Simulation summary

HSE06+D3 predicts that TiHfS$_{3}$Se in Cm, monoclinic has a volume of 21.8 Å^3/atom.
PBEsol gives Zn$_{3}$CdMg$_{3}$O$_{7}$ in R3m, rhombohedral (-1.2% equibiaxial strain in (0001)) a computed minimum direct band gap of 0.548 eV.
r2SCAN+D3(BJ) gives CO$_{2}$ in P4$_{2}$/mnm, tetragonal an average electron effective mass of 0.70 m0.
DD-r2SCANH gives ordered GaSb$_{0.5}$P$_{0.5}$ in Pmc2$_{1}$, orthorhombic a computed energy gap of 0.89 eV.
PBEsol predicts that ordered CdS$_{0.5}$Se$_{0.5}$ in Pmmn, orthorhombic (remark: doubtful: it relaxed to a cell whose proportions differ from the given one's by over 8%) has a volume of 21.1 Å^3/atom.
r²SCAN gives paramontroseite VO$_{2}$ in Pnma, orthorhombic (+2% [001] uniaxial strain) a volume of 10.6 Å^3/atom. In experiments on unstrained VO2 (Pnma), the volume is 11.21 Å³/atom (diffraction).
HISS predicts that TiPt in P2$_{1}$3, cubic has a computed energy gap of 0.00 eV.
rSCAN predicts that Hg$_{6}$STe$_{5}$ in P3m1, trigonal (remark: doubtful: it includes the strain energy of another functional's geometry) has a formation enthalpy of -0.17 eV per atom.